{"compound": "brownmillerite-type Sr2Co2O5", "space_group": "Ima2, no. 46", "method": "HSEsol", "spin moment of cobalt [μ_B]": 2.91, "spin moment of oxygen [μ_B]": 0.28, "experiment": "ordered moment = 3.12 μB (for Co, give or take 0.13, the larger of two, on the octahedral site, at 10 K, by neutron diffraction, on a powder)"}
{"compound": "cubic cobalt monoxide", "space_group": "Fm-3m, no. 225", "method": "rVV10", "spin moment of cobalt [μ_B]": 2.34, "experiment": "ordered moment = 3.8 μB (for Co, bulk)"}
{"compound": "B2 CoAl", "space_group": "Pm-3m", "method": "PBE+D3", "spin moment of cobalt [μ_B]": 0.00}
{"compound": "Heusler Co2MnGe", "method": "r2SCAN0", "spin moment of cobalt [μ_B]": 1.83, "spin moment of manganese [μ_B]": 4.01, "experiment": "ordered moment = 0.75 μB (for Co, spin moment, neutron scattering), ordered moment = 3.61 μB (for Mn, spin moment, neutron scattering)"}
{"compound": "perovskite potassium cobalt trifluoride", "space_group": "Pm-3m, no. 221", "method": "PBE+U", "spin moment of cobalt [μ_B]": 2.60, "experiment": "ordered moment = 3.33 μB (powder, for Co, neutron diffraction)"}
{"compound": "orthorhombic dicobalt silicide", "space_group": "Pnma, no. 62", "method": "vdW-DF3-opt2", "spin moment of cobalt [μ_B]": 0.32}
{"compound": "Na7Co2O6", "space_group": "C2/c", "method": "rVV10", "spin moment of cobalt [μ_B]": 2.35, "spin moment of oxygen [μ_B]": 0.26}
{"compound": "α-cobalt iodide", "method": "r2SCAN+D3", "remark": "D3 may have made this false", "spin moment of cobalt [μ_B]": 2.50}
{"compound": "CoFe2O4", "space_group": "Imma", "method": "LAK", "spin moment of cobalt [μ_B]": 2.57, "spin moment of iron [μ_B]": 3.90}
{"compound": "spinel cobalt chromite", "method": "rVV10", "spin moment of cobalt [μ_B]": 2.23, "spin moment of chromium [μ_B]": 2.31}
{"compound": "orthorhombic LuCoC2", "space_group": "Amm2, no. 38", "method": "vdW-DF2", "spin moment of cobalt [μ_B]": 0.00}
{"compound": "cattierite (cobalt disulfide)", "method": "revPBE", "spin moment of cobalt [μ_B]": 0.93, "experiment": "ordered moment = 0.9 μB (pyrite type, for Co, neutron diffraction and NMR)"}
{"compound": "FeSi-type cobalt monosilicide", "method": "revTPSS", "spin moment of cobalt [μ_B]": 0.00}
{"compound": "L21 Co2FeGa", "method": "BEEF-vdW", "spin moment of cobalt [μ_B]": 1.25, "spin moment of iron [μ_B]": 2.83}
{"compound": "hexagonal YCo3B2", "space_group": "P6/mmm, no. 191", "method": "BEEF-vdW", "spin moment of cobalt [μ_B]": 0.00}
{"compound": "L21 Co2TiAl", "method": "r2SCAN+rVV10", "spin moment of cobalt [μ_B]": 1.10, "experiment": "ordered moment = 0.35 μB (for Co)"}
{"compound": "LuCo3B2", "space_group": "P6/mmm", "method": "r2SCAN0", "spin moment of cobalt [μ_B]": 1.66}
{"compound": "orthorhombic cobalt monophosphide", "method": "AM05", "spin moment of cobalt [μ_B]": 0.00}
{"compound": "CoGa2O4", "space_group": "Imma", "method": "PBE+U", "spin moment of cobalt [μ_B]": 2.55}
{"compound": "tetragonal dicobalt boride", "space_group": "I4/mcm, no. 140", "method": "optB88-vdW", "spin moment of cobalt [μ_B]": 1.03, "experiment": "ordered moment = 0.76 μB (tetragonal I4/mcm, for Co, magnetization)"}
{"compound": "hexagonal Co2Al5", "space_group": "P6_3/mmc, no. 194", "method": "RPBE", "spin moment of cobalt [μ_B]": 0.00}
{"compound": "trirutile cobalt tantalate", "method": "PBE+D3", "remark": "D3 may have made this false", "spin moment of cobalt [μ_B]": 2.48}
{"compound": "garnet-type Co3Al2Si3O12", "method": "r²SCAN", "spin moment of cobalt [μ_B]": 2.64}
{"compound": "orthorhombic BaCoF4", "space_group": "Cmc2_1, no. 36", "method": "PBE", "spin moment of cobalt [μ_B]": 2.50, "experiment": "ordered moment = 3.4 μB (for Co, 4.7 K)"}
{"compound": "cubic rubidium cobalt fluoride", "space_group": "Pm-3m, no. 221", "method": "HSEsol", "spin moment of cobalt [μ_B]": 2.64, "experiment": "RbCoF3 (phase not stated): ordered moment = 3 μB (for Co, 4.2 K)"}
{"compound": "tetragonal cobalt antimonate", "space_group": "P4_2/mnm, no. 136", "method": "PBE0", "spin moment of cobalt [μ_B]": 2.63, "experiment": "ordered moment = 3.3 μB (powder, for Co, neutron diffraction)"}
{"compound": "cubic CoSe2", "space_group": "Pa-3", "method": "PBEsol", "spin moment of cobalt [μ_B]": 0.00}
{"compound": "double perovskite Ba2CoWO6", "method": "PBEsol", "spin moment of cobalt [μ_B]": 2.50, "experiment": "ordered moment = 2 μB (cubic double perovskite, rock-salt ordered, powder, for Co, 2 K, neutron diffraction)"}